[G0W0@r2SCAN] MgTe (F-43m): calculated fundamental band gap from G₀W₀ = 4.13 eV; vs experiment: band gap = 3.6 eV
[G0W0@r2SCAN] monoclinic Sm2O3 (remark: 4f levels left out): calculated fundamental band gap from G₀W₀ = 5.88 eV; vs experiment: Sm2O3 (B-form, C2/m): optical gap = 5.04 eV (film, 298 K, UV absorption edge)
[G0W0@r2SCAN] GaS2H (Pna21): calculated fundamental band gap from G₀W₀ = 4.38 eV
[G0W0@r2SCAN] NbCaO4 (P-1): calculated fundamental band gap from G₀W₀ = 5.32 eV
[G0W0@r2SCAN] TiMg4N4 (P-1): calculated fundamental band gap from G₀W₀ = 3.02 eV
[G0W0@r2SCAN] BaTi4O9 (Pmmn): calculated fundamental band gap from G₀W₀ = 4.69 eV; vs experiment: band gap = 3.7 eV
[G0W0@r2SCAN] HgZn2Se3 (Cc): calculated fundamental band gap from G₀W₀ = 1.54 eV
[G0W0@r2SCAN] CdI (P-3m1): calculated fundamental band gap from G₀W₀ = 2.91 eV
[G0W0@r2SCAN] SrSi6N8 (Imm2): calculated fundamental band gap from G₀W₀ = 5.24 eV; vs experiment: band gap = 3.6 eV (powder, diffuse reflectance edge)
[G0W0@r2SCAN] Nd(HCO2)3 (R3m) (remark: 4f levels left out): calculated fundamental band gap from G₀W₀ = 7.77 eV
[G0W0@r2SCAN] TaBi3O7 (C2221): calculated fundamental band gap from G₀W₀ = 3.55 eV
[G0W0@r2SCAN] LiBC (P63/mmc): calculated fundamental band gap from G₀W₀ = 1.71 eV
[G0W0@r2SCAN] ScSbS3 (Pnma): calculated fundamental band gap from G₀W₀ = 2.32 eV
[G0W0@r2SCAN] ZrSr2O4 (Pbam): calculated fundamental band gap from G₀W₀ = 5.74 eV
[G0W0@r2SCAN] tetragonal rutile SnO2: calculated fundamental band gap from G₀W₀ = 3.31 eV; vs experiment: band gap = 3.6 eV (n-type)
[G0W0@r2SCAN] weberite-type TaDy3O7 (C2221) (remark: 4f levels left out): calculated fundamental band gap from G₀W₀ = 5.74 eV
[G0W0@r2SCAN] HfSeS (P3m1): calculated fundamental band gap from G₀W₀ = 1.82 eV
[G0W0@r2SCAN] ThGeO4 (I41/a): calculated fundamental band gap from G₀W₀ = 7.14 eV
[G0W0@r2SCAN] Al3AgP2Te2 (P-4m2): calculated fundamental band gap from G₀W₀ = 1.58 eV
[G0W0@r2SCAN] AlKTe2 (C2/c): calculated fundamental band gap from G₀W₀ = 3.68 eV
[G0W0@r2SCAN] HgMgSe2 (I-42d): calculated fundamental band gap from G₀W₀ = 2.01 eV
[G0W0@r2SCAN] CdCa5O6 (C2/m): calculated fundamental band gap from G₀W₀ = 5.32 eV
[G0W0@r2SCAN] Lu2GeO5 (C2/c): calculated fundamental band gap from G₀W₀ = 6.36 eV
[G0W0@r2SCAN] 1T-ZrSe2 (P-3m1): calculated fundamental band gap from G₀W₀ = 1.31 eV; vs experiment: band gap = 1.18 eV